Calculated properties

Q: What does PBEsol give for WAlO4 (C2/m) (-1.2% biaxial strain in the (001) plane)?
A: The volume per atom is 10 Å3/atom.
In experiments on unstrained WAlO4 (C2/m), the volume is 9.78 Å³/atom (diffraction).

Task: estimate the r²SCAN result for VCu3 (Pm-3m).
Answer: D(E) averaged from about 0.2 eV below to about 0.2 eV above EF 0.471 states/eV per atom, avg. Fermi velocity vF 4.363 10⁵ m/s, spin polarization near the Fermi level -6.63 % and largest on-site spin moment 2.322 Bohr magnetons